Calculated properties

bismuth nickel oxide [R3m] was studied in r2SCAN, where its density of states within about 0.2 eV of the Fermi level equals 0.126 states/eV per atom, its spin polarisation near the Fermi level equals 98.85 % and its largest spin moment on one atom equals 1.031 μB. Measurements on BiNiO3 (P-1) find an ordered moment of 1.76 μB (for Ni, 5 K, neutron powder diffraction).
Within OFR2, PdO2F [C222_1] ((010)-plane biaxial strain: -1.5%) is found to have a density of states within about 0.2 eV of the Fermi level of 0.472 states/eV per atom.